First-principles data

Calculations on Sr2CaPt3Si6 in C2/m with SevenNet-0 (machine-learned potential) yield a volume of 20.0 Å³ per atom.
Calculations on Cd8Al in I4/mmm with r2SCAN-L yield a volume of 21.7 Å³ per atom.
With PBEsol, we obtain for alpha-zinc pyrovanadate (biaxially strained by +1% in the (001) plane) a volume of 13.4 Å³ per atom. Measurements on unstrained Zn2V2O7 (C2/m) find a volume of 12.71 Å³/atom (diffraction).
Calculations on irarsite (AsIrS) in P213 with vdW-DF3-opt2 yield a volume of 16.5 Å³ per atom.
With GFN1-xTB (tight binding), we obtain for Ag2TeI4 in I4/m (-0.8% biaxial strain in the (100) plane) a volume of 34.8 Å³ per atom.
Calculations on CaMg5Se6 in C2/m (-1% biaxial strain in the (100) plane) with PBEsol yield a volume of 20.8 Å³ per atom.
With PET-OMAD-S (machine-learned potential), we obtain for A15 AuV3 in Pm-3n a volume of 13.9 Å³ per atom. Measurements on AuV3 (Pm-3m) find a volume of 15.57 Å³/atom (diffraction).
With PBEsol, we obtain for half-Heusler NbRuSb (biaxially strained by -2.4% in the (001) plane) a volume of 18.7 Å³ per atom.
Calculations on monoclinic AsI4Sb3Te4 in Cm with rVV10 yield a volume of 37.0 Å³ per atom.
Calculations on tetragonal Cl4Cu2Fe in I-42m with PBEsol yield a volume of 20.8 Å³ per atom.
With vdW-DF3-opt2, we obtain for trigonal CaCu2Pb2Sc in P-3m1 (biaxially strained by +1% in the (0001) plane) a volume of 21.8 Å³ per atom.
With PET-MAD-S 1.6 (machine-learned potential), we obtain for tetragonal AlCuV in P4/nmm a volume of 13.2 Å³ per atom.
Calculations on tetragonal Au4Si in I-42m with r2SCAN yield a volume of 18.1 Å³ per atom.
Calculations on hexagonal titanium monoselenide (TiSe) in P-6m2 with HSE06 yield a volume of 16.7 Å³ per atom. In experiments on TiSe (P63/mmc), the volume is 17.06 Å³/atom (diffraction).
With HSE06, we obtain for hexagonal CuIn in P63/mmc (10 GPa) a volume of 17.2 Å³ per atom.
With rev-vdW-DF2, we obtain for Cs3Ag2Cl in P4/mmm a volume of 41.1 Å³ per atom.
With r2SCAN+SOC, we obtain for tetragonal Ag2AlAu2 in I4/mmm a volume of 16.7 Å³ per atom.
With PBEsol+U, we obtain for tetragonal B2Co2Pr in I4/mmm a volume of 12.5 Å³ per atom.
Calculations on beta-lead monoxide with LDA yield a volume of 18.2 Å³ per atom. In the lab, it shows a volume of 19.22 Å³/atom (diffraction).
Calculations on orthorhombic Al2NP in Pmn21 (biaxially strained by -1% in the (001) plane) with PBEsol yield a volume of 14.4 Å³ per atom.
With PET-OMAD-S (machine-learned potential), we obtain for fluorite-type PtSn2 (biaxially strained by -1.2% in the (110) plane) a volume of 22.2 Å³ per atom. Measurements on unstrained PtSn2 (Fm-3m) find a volume of 22.19 Å³/atom (diffraction).
Calculations on wurtzite Si0.5Ge0.5 (2 GPa) with MS0 yield a volume of 20.7 Å³ per atom.
With LDA, we obtain for rhombohedral CdMgO7Zn5 in R3m a volume of 11.9 Å³ per atom.
Calculations on monoclinic BaO3Pd in C2/m with r2SCAN-L yield a volume of 15.0 Å³ per atom.
With HSE06, we obtain for trigonal KS2Sb in P-3m1 a volume of 26.2 Å³ per atom.
With HSE06, we obtain for tetragonal AuV in P4/nmm (16 GPa) a volume of 14.3 Å³ per atom.
With PBEsol, we obtain for hexagonal BaSiZn in P63/mmc a volume of 25.8 Å³ per atom. In experiments on BaSiZn (P63/mmc), the volume is 26.90 Å³/atom (diffraction).
With HSE06+D3(BJ), we obtain for Ge4SF6 in R3 (at 3 GPa) a volume of 15.8 Å³ per atom.
Calculations on monoclinic Al2GaV3Zn6 in C2/m (biaxially strained by -2.25% in the (001) plane) with LDA yield a volume of 12.7 Å³ per atom.
With EAM (force field), we obtain for tetragonal Co2PtTi in P4/mmm (biaxially strained by -0.75% in the (001) plane) (remark: doubtful: it relaxed to a cell whose proportions differ from the given one's by over 8%) a volume of 13.3 Å³ per atom.
With HSE06, we obtain for anti-ThCr2Si2-type Er2BiO2 in I4/mmm a volume of 19.8 Å³ per atom.
With r2SCAN+rVV10, we obtain for rock-salt germanium monoselenide in Fm-3m a volume of 21.9 Å³ per atom. As measured, GeSe (Pnma) has a volume of 22.91 Å³/atom (diffraction).